DFT results

1. Sn3NaK3Se8 (No. 125): r2SCAN+D3 a-axis lattice constant 8.103 angstrom, unit-cell parameter c 13.695 angstrom
2. Zn4Si2O7(OH)2·H2O (No. 44): HSEsol a-axis lattice constant 8.380 angstrom, length of lattice vector b 10.673 angstrom, unit-cell parameter c 5.053 angstrom [experiment: a = 8.367, b = 10.73, c = 5.115 Å (diffraction, on the paper's own axes)]
3. TeCl4 (No. 15): LAK a-axis lattice constant 16.902 angstrom, length of lattice vector b 10.526 angstrom, unit-cell parameter c 15.119 angstrom, β angle 116.75 degrees
4. alpha-MnAs (P63/mmc): revTPSS a-axis lattice constant 3.608 angstrom, unit-cell parameter c 5.465 angstrom [experiment: a = 3.722, c = 5.702 Å (B8_1, phase stable up to 27 C)]
5. Pb7O7BBr3 (No. 15): MS2 a-axis lattice constant 16.254 angstrom, length of lattice vector b 8.926 angstrom, unit-cell parameter c 21.328 angstrom, β angle 97.45 degrees
6. OsGe2 (No. 12): HSE06 a-axis lattice constant 8.988 angstrom, length of lattice vector b 3.082 angstrom, unit-cell parameter c 7.690 angstrom, β angle 119.22 degrees
7. Ca5(BO3)3F (Cm): vdW-DF-cx a-axis lattice constant 8.116 angstrom, length of lattice vector b 16.042 angstrom, unit-cell parameter c 3.520 angstrom, β angle 100.61 degrees [experiment: a = 8.129, b = 16.051, c = 3.539 Å (diffraction structure determination, on the paper's own axes)]
8. YSAG (Al3Sc2Y3O12): LDA a-axis lattice constant 12.173 angstrom [experiment: a = 12.271 Å (garnet)]
9. Ce3Ga3Ge2O10S3 (P-62c): PBE a-axis lattice constant 10.224 angstrom, unit-cell parameter c 7.437 angstrom
10. TlCr5Se8 (C2/m): r2SCAN+rVV10 a-axis lattice constant 18.800 angstrom, length of lattice vector b 3.647 angstrom, unit-cell parameter c 8.996 angstrom, β angle 104.94 degrees [experiment: a = 18.699, b = 3.594, c = 8.942 Å (diffraction, on the paper's own axes)]
11. V4Ba3O13 (No. 15): PBE+D3 a-axis lattice constant 15.903 angstrom, length of lattice vector b 8.884 angstrom, unit-cell parameter c 10.253 angstrom, β angle 111.00 degrees [experiment: a = 16.107, b = 8.949, c = 10.171 Å (powder XRD, on the paper's own axes)]
12. pyrite-type PtAs2: PBEsol a-axis lattice constant 5.980 angstrom [experiment: a = 5.94 Å (sperrylite, pyrite type, X-ray diffraction)]
13. spinel Cr2CoO4 (No. 227): B3LYP a-axis lattice constant 8.401 angstrom [experiment: a = 8.332 Å (powder)]
14. chalcopyrite MgSiP2 (No. 122): PBE0 a-axis lattice constant 5.715 angstrom, unit-cell parameter c 10.173 angstrom [experiment: a = 5.72, c = 10.11 Å]
15. mixed-valence perovskite AuCsCl3: MS2 a-axis lattice constant 7.474 angstrom, unit-cell parameter c 11.012 angstrom [experiment: a = 7.495, c = 10.88 Å (tetragonal distorted perovskite, powder X-ray diffraction)]
16. Sn3MgCs2Se8 (No. 19): B3LYP (remark: it relaxed far from the starting structure) a-axis lattice constant 8.165 angstrom, length of lattice vector b 14.618 angstrom, unit-cell parameter c 19.337 angstrom [experiment: a = 7.905, b = 12.766, c = 18.474 Å (293 K, diffraction, on the paper's own axes)]
17. Bi4GeTe7 (No. 164): r2SCAN+D4 a-axis lattice constant 4.367 angstrom, unit-cell parameter c 24.613 angstrom [experiment: a = 4.36 Å (GeSb4Te7 type, trigonal)]
18. zircon-type LuPO4 (No. 141): B3LYP a-axis lattice constant 6.867 angstrom, unit-cell parameter c 6.000 angstrom [experiment: a = 6.792, c = 5.954 Å (zircon)]
19. LuAg2 (I4/mmm): PBEsol a-axis lattice constant 3.602 angstrom, unit-cell parameter c 9.015 angstrom [experiment: a = 3.628, c = 9.113 Å (MoSi2 type)]
20. BeI2 (No. 142): optB86b-vdW a-axis lattice constant 12.054 angstrom, unit-cell parameter c 21.516 angstrom [experiment: a = 12.19, c = 21.325 Å (diffraction)]
21. MoSi2-type CuHf2 (No. 139): B3LYP a-axis lattice constant 3.196 angstrom, unit-cell parameter c 11.412 angstrom [experiment: a = 3.164, c = 11.153 Å (C11b)]
22. ReK2H9 (No. 189): HSE06+D3 a-axis lattice constant 9.319 angstrom, unit-cell parameter c 5.378 angstrom [experiment: a = 9.607, c = 5.508 Å (hexagonal)]
23. NiGd (No. 63): HSE06 a-axis lattice constant 3.733 angstrom, length of lattice vector b 10.219 angstrom, unit-cell parameter c 4.318 angstrom [experiment: a = 3.778, b = 10.334, c = 4.238 Å (295 K, on the paper's own axes)]
24. half-Heusler BiPdLa: optB88-vdW a-axis lattice constant 6.944 angstrom [experiment: a = 6.82 Å]
25. weissbergite (TlSbS2): LAK (remark: it relaxed far from the starting structure) a-axis lattice constant 6.386 angstrom, length of lattice vector b 6.995 angstrom, unit-cell parameter c 12.243 angstrom, interaxial angle alpha 104.37 degrees, β angle 96.01 degrees, γ 108.22 degrees [experiment: a = 6.123, b = 6.293, c = 11.838 Å (on the paper's own axes)]
26. AlOCl (No. 59): RPBE (remark: it relaxed far from the starting structure) a-axis lattice constant 3.198 angstrom, length of lattice vector b 3.697 angstrom, unit-cell parameter c 9.386 angstrom [experiment: a = 3.61, b = 3.62, c = 7.67 Å (diffraction, on the paper's own axes)]
27. NbSmO4 (No. 15): PBE+D3 a-axis lattice constant 7.211 angstrom, length of lattice vector b 11.217 angstrom, unit-cell parameter c 5.157 angstrom, β angle 131.71 degrees [experiment: b = 11.18 Å (powder XRD, on the paper's own axes)]
28. russellite WBi2O6: r²SCAN a-axis lattice constant 5.486 angstrom, length of lattice vector b 16.587 angstrom, unit-cell parameter c 5.509 angstrom [experiment: a = 5.434, b = 16.432, c = 5.456 Å (296 K, diffraction, on the paper's own axes)]
29. matlockite-type PbBrF: vdW-DF3-opt2 a-axis lattice constant 4.187 angstrom, unit-cell parameter c 7.571 angstrom [experiment: a = 4.18, c = 7.59 Å (PbFCl type)]
30. ZrB12 (No. 225): LDA a-axis lattice constant 7.309 angstrom [experiment: a = 7.408 Å]
31. RbClO3 (No. 160): PBEsol a-axis lattice constant 6.005 angstrom, unit-cell parameter c 8.439 angstrom [experiment: a = 6.09, c = 8.13 Å (G0_7 type)]
32. Ir3La (No. 166): PBEsol a-axis lattice constant 5.345 angstrom, unit-cell parameter c 26.376 angstrom [experiment: a = 5.32, c = 26.34 Å (rhombohedral PuNi3 type, hexagonal setting, diffraction)]